Calculated properties

chalcopyrite copper gallium diselenide, +1.5% biaxial strain in the (001) plane; MACE-MPA-0+D3(BJ) (machine-learned potential) (remark: without LO-TO splitting); ω_max(Γ): 235 cm-1 [lab value: unstrained CuGaSe2 (chalcopyrite, I-42d): highest zone-centre phonon 273 cm⁻¹ (single crystal, E mode, Raman)]
HgZnSSe (space group P3m1); Stillinger-Weber (force field) (remark: without LO-TO splitting); ω_max(Γ): 409 cm-1
RuNiCo₂ (space group P4/mmm); DFT (PBEsol) (remark: without LO-TO splitting); ω_max(Γ): 263 cm-1
GaAl₂Sb₃ (space group P3m1), +1.2% uniaxial strain along [0001]; PET-OMAD-S (machine-learned potential) (remark: without LO-TO splitting); ω_max(Γ): 315 cm-1
Zn₃In₂Si₃N₈ (space group Pm); PET-OMAD-S (machine-learned potential) (remark: without LO-TO splitting); ω_max(Γ): 902 cm-1
rutile ruthenium dioxide; DFT (PBE) (remark: without LO-TO splitting); ω_max(Γ): 679 cm-1 [lab value: highest zone-centre phonon 716 cm⁻¹ (rutile, single crystal, B2g, highest of Raman-active modes only, Raman scattering)]
Cu₂MgSiO₄ (space group P3̄m1); rigid-ion Morse (force field) (remark: without LO-TO splitting); ω_max(Γ): 1089 cm-1
PbVCSn (space group P3m1); PET-OMat-S (machine-learned potential) (remark: without LO-TO splitting); ω_max(Γ): 532 cm-1
PbMgSeTe (space group P3m1); DFT (PBE) (remark: without LO-TO splitting); ω_max(Γ): 257 cm-1
zinc-blende gallium arsenide (space group F4̄3m), -3% biaxial strain in the (001) plane; GFN1-xTB (tight binding) (remark: without LO-TO splitting); ω_max(Γ): 226 cm-1 [lab value: unstrained GaAs (F-43m): highest zone-centre phonon 267.5 cm⁻¹ (zone-centre TO phonon)]
L12 Pt3Ni (space group Pm-3m); EAM (force field) (remark: not the ground state; without LO-TO splitting); ω_max(Γ): 200 cm-1
WMoO₆ (space group P4mm), at 4.5 GPa; SevenNet-0 (machine-learned potential) (remark: without LO-TO splitting); ω_max(Γ): 952 cm-1
PbSi3C2Ge2 (space group Cm); PET-MAD-S 1.6 (machine-learned potential) (remark: without LO-TO splitting); ω_max(Γ): 888 cm-1
tetragonal lead titanate (space group P4mm); DFT (PBE) (remark: without LO-TO splitting); ω_max(Γ): 755 cm-1 [lab value: highest zone-centre phonon 794 cm⁻¹ (tetragonal, single crystal, A1(LO3) mode, Raman)]
ScInGaN3 (space group P3m1), +2.25% uniaxial strain along [1-100]; DFT (PBE) (remark: without LO-TO splitting); ω_max(Γ): 638 cm-1
titanium nitride (space group Fm3̄m), on the lattice of ZrN; DFT (LDA) (remark: without LO-TO splitting); ω_max(Γ): 277 cm-1
Pb4SSe2Te (space group P3m1); DFT (PBE) (remark: without LO-TO splitting); ω_max(Γ): 202 cm-1
Al8PAs6Sb (space group Pmm2); PET-OMAD-S (machine-learned potential) (remark: without LO-TO splitting); ω_max(Γ): 393 cm-1
wurtzite silicon carbide; DFT (PBE) (remark: without LO-TO splitting); ω_max(Γ): 815 cm-1 [lab value: SiC (3-layer polytype, F-43m): highest zone-centre phonon 795 cm⁻¹ (Raman)]
Sb2Te3, sheet; DFT (r2SCAN) (remark: without LO-TO splitting); ω_max(Γ): 175 cm-1
cubic perovskite cesium magnesium fluoride, +2.4% biaxial strain in the (001) plane; DFT (PBEsol) (remark: without LO-TO splitting); ω_max(Γ): 368 cm-1
MgZn₄S₅ (space group R3m), +1.5% biaxial strain in the (0001) plane; DFT (PBE) (remark: without LO-TO splitting); ω_max(Γ): 373 cm-1
BaAl2ZrO6 (space group R32); SevenNet-l3i5 (machine-learned potential) (remark: without LO-TO splitting); ω_max(Γ): 720 cm-1
PtFe (space group Pm-3m); SevenNet-l3i5 (machine-learned potential) (remark: not the ground state; without LO-TO splitting); ω_max(Γ): 208 cm-1